| Formula | Symmetry | Case | Theory | Remark | Result | measured |
|---|---|---|---|---|---|---|
| Ti4ON3 | Pm-3m | - | PBE | - | formation energy -1.87 eV per atom | - |
| CrMn2C | Pnma | - | PBE | - | density ρ 7.74 g cm⁻³; energy relative to competing phases 7 meV atom⁻¹; atomisation energy per atom 5.03 eV per atom; total density of states (TDOS) at EF 1.02 per eV per atom | - |
| Ge2H2O3 | Fd-3m | - | r²SCAN+rVV10 | - | calculated minimum direct band gap 4.49 eV | - |
| Sb2Te2S | P21/m | - | HSE06 | - | calculated VBM–CBM gap 0.88 eV | - |
| Se10I2 | C2 | - | r²SCAN+rVV10 | - | density ρ 4.94 g cm⁻³; energy relative to competing phases 17 meV atom⁻¹; atomisation energy per atom 2.48 eV per atom | - |
| FeCr3S6 | P-1 | - | HSE06 | - | HSE06 band gap 1.04 eV | - |
| Ta4Os2Ge3 | Ima2 | - | r2SCAN | - | net magnetic moment μ 0.00 μB/atom | - |
| KV3O6 | C2/c | - | r²SCAN+U | - | max. atomic moment 1.38 Bohr magnetons; μ_0M_s 0.00 T; E(lowest non-FM order) − E(FM) -2 meV per magnetic atom | - |
| TmPd3H | P63/mmc | - | r2SCAN | 4f moments left out | net magnetic moment μ 0.00 μB/atom | - |
| HgGaCl4 | P-1 | - | rev-vdW-DF2 | - | lattice energy 192.1 kJ mol⁻¹ | - |
| Ni3MoO4(TeO3)2 | P212121 | - | r²SCAN+U | - | density ρ 5.11 g cm⁻³; energy relative to competing phases -2 meV atom⁻¹ | - |
| ErFe2Si2 | I4/mmm | treated as non-magnetic | PBE | - | bulk modulus B 148 GPa | - |
| FeRe2O8 | R-3 | - | r²SCAN+U | - | average volume per atom 27.9 Å³/atom | - |
| defect chalcopyrite CdIn2Te4 | - | - | an optimally tuned hybrid (PBE-based) | - | SR exact-exchange weight from optimal tuning 30.3 %; position variance ⟨r²⟩ − ⟨r⟩² of the tuning Wannier function 3.47 Å² | - |
| KIrF7 | R3 | - | r2SCAN | - | density ρ 4.37 g cm⁻³; energy relative to competing phases 33 meV atom⁻¹; atomisation energy per atom 3.46 eV per atom | - |
| Yb3As2 | R-3 | - | r2SCAN | - | density ρ 8.73 g cm⁻³; energy relative to competing phases 52 meV atom⁻¹; atomisation energy per atom 3.72 eV per atom; total density of states (TDOS) at EF 1.16 per eV per atom | - |
| Mg3Ni2H12 | P-4m2 | - | r2SCAN | - | formation energy -0.11 eV per atom | - |
| TiNbSb | I4/mmm | - | PBE | - | formation energy -0.38 eV per atom | - |
| CaLa4Sb4Te | I4/mmm | - | r2SCAN | - | average volume per atom 34.9 Å³/atom | - |
| Ta2MnB2 | P4/mbm | - | r2SCAN | - | max. atomic moment 1.36 Bohr magnetons; μ_0M_s 0.00 T; unsigned degree of spin polarisation at EF 0.0 %; E(lowest non-FM order) − E(FM) -27 meV per magnetic atom | - |
| BaZn2Ge2 | I4/mmm | - | r2SCAN | - | average volume per atom 21.6 Å³/atom | - |
| Na3(CO3)F | I212121 | - | r2SCAN | - | net magnetic moment μ 0.00 μB/atom | - |
| CaUF6 | P-6 | - | r2SCAN | - | net magnetic moment μ 0.00 μB/atom | - |
| SeO2 | Ama2 | - | r²SCAN+rVV10 | - | average volume per atom 13.9 Å³/atom | SeO2 (P42/mbc): volume 14.58 Å³/atom (139 K, diffraction) |